Calculated properties

## CoFe (Cmmm), -3% biaxial strain in the (001) plane, other dimensions held
revPBE results
net spin moment: 2.20 μ_B/atom
experiment: unstrained CoFe (CuZn type, Pm-3m): saturation moment per atom 2.35 μB (0 K, ordered state)

## Cs2AgInCl6 double perovskite (Fm-3m), +3% biaxial strain in the (001) plane
GGA-PBE results
remark: doubtful
orientationally averaged effective hole mass (harmonic average): 1.196 mₑ

## CrVS4 (P-6m2), +1.5% biaxial strain in the (0001) plane, other dimensions held
rev-vdW-DF2 results
net spin moment: 0.11 μ_B/atom

## NaNbCl6, sheet, +1.5% biaxial strain in its plane
r2SCAN+D3(BJ)-ATM results
computed Eg: 2.64 eV

## HfN8Si5 (No. 82)
GFN1-xTB (tight binding) results
me*: 4.35 mₑ

## C4Nb3Ta (No. 47), in the TaNb3N4 lattice
GGA-PBEsol results
mean nearest-neighbour (NN) spacing: 2.183 Å
average nearest-neighbor distance at the 6-coordinate C site: 2.190 Å

## YGa5N6 (P3m1)
PET-MAD-S 1.6 (machine-learned potential) results
C11: 287.0 GPa
C12: 100.0 GPa
C13: 93.60 GPa
C33: 337.5 GPa
C44: -154.4 GPa

## As2Ga7N2P3 (No. 44)
GFN1-xTB (tight binding) results
lowest ω_opt(Γ) (< 0 if imaginary): 45.44 cm^-1

## rock-salt LaAs (Fm-3m)
GGA-PBE results
remark: doubtful
average DOS within approximately ±0.2 eV of the Fermi level: 0.091 states/eV per atom

## S2SeTe3Zn6 (No. 157), +1.6% equibiaxial strain in (0001), other strain components zero
Stillinger-Weber (force field) results
lowest ω_opt(Γ) (< 0 if imaginary): 80.67 cm^-1

## cubic zirconium oxide sulfide
revPBE results
orientationally averaged effective hole mass (harmonic average): 0.649 mₑ

## KLaO6Sn2 (No. 123), under biaxial strain of +1% in the (001) plane
GGA-PBEsol results
average volume per atom: 13.6 Å^3/atom

## Al2InSb3 (No. 8)
HSE06@PBE results
computed Eg: 1.06 eV

## molybdenum(IV) telluride, atomically thin sheet, +1.5% in-plane uniaxial strain perpendicular to the shortest lattice vector
r²SCAN results
ionization potential (IP): 5.08 eV

## MoN3TiV (No. 44)
LDA results
average DOS within approximately ±0.2 eV of the Fermi level: 0.632 states/eV per atom

## t-hafnium(IV) oxide, under biaxial strain of -3% in the (001) plane
MACE-MPA-0 (machine-learned potential) results
average volume per atom: 10.7 Å^3/atom
experiment: unstrained HfO2 (P21/c): volume 11.53 Å³/atom (diffraction)

## chalcopyrite copper thiogallate, I-42d before relaxation
GGA-PBE results
remark: doubtful
average ε∞: 8.892
experiment: electronic permittivity 6.15 (298 K)

## Cd2STe (No. 156)
r²SCAN results
average volume per atom: 30.2 Å^3/atom

## Ga3La (No. 221)
r²SCAN results
average volume per atom: 22.0 Å^3/atom

## LiAlTe2 (I-42d)
PET-OMat-S+D3(BJ) (machine-learned potential) results
lowest ω_opt(Γ) (< 0 if imaginary): 48.23 cm^-1

## FeSeO4 (Cmcm)
PBE+U results
average volume per atom: 13.3 Å^3/atom

## Ge2PtZn (No. 164), in the PtZnSn2 lattice
GGA-PBE results
total density of states (TDOS) at EF: 0.511 states/eV per atom
Fermi velocity averaged over the Fermi surface: 6.171 10⁵ m/s

## elemental tantalum (No. 229), P = 6 GPa
GGA-PBEsol results
average volume per atom: 17.2 Å^3/atom
experiment: Ta (Im-3m) at ambient pressure: volume 18.06 Å³/atom (diffraction)

## rock-salt lanthanum mononitride
PET-MAD-S 1.6 (machine-learned potential) results
average volume per atom: 17.9 Å^3/atom
experiment: volume 18.62 Å³/atom (diffraction)

## As2Ga2Mg (No. 166)
PET-MAD-S 1.6 (machine-learned potential) results
compression modulus: 64 GPa

## monoclinic barium bismuth oxide (No. 12)
GGA-PBEsol results
average DOS within approximately ±0.2 eV of the Fermi level: 0.035 states/eV per atom

## C14 Laves phase BaMg2
MACE-MPA-0 (machine-learned potential) results
lowest ω_opt(Γ) (< 0 if imaginary): 39.68 cm^-1

## cubic perovskite caesium cadmium fluoride (No. 221), under biaxial strain of -2.4% in the (001) plane
r²SCAN results
remark: doubtful
orientationally averaged effective hole mass (harmonic average): 0.946 mₑ

## MgPbZnS3 (Imm2), at 2 GPa
GGA-PBE results
computed Eg (direct): 1.693 eV

## PtS6SnTa (No. 156), -2% uniaxial deformation along [1-100]
rev-vdW-DF2 results
average DOS within approximately ±0.2 eV of the Fermi level: 0.225 states/eV per atom
E_strained − E_unstrained: 3.490 meV/atom
uniaxial normal stress (compression negative): -2.705 GPa

## Cd7Si (No. 123)
GGA-PBEsol results
heat of formation: 0.13 eV atom⁻¹

## Cd3Se4Zn (No. 4), +1% uniaxial deformation along [001]
HSE06@PBE results
computed Eg: 1.55 eV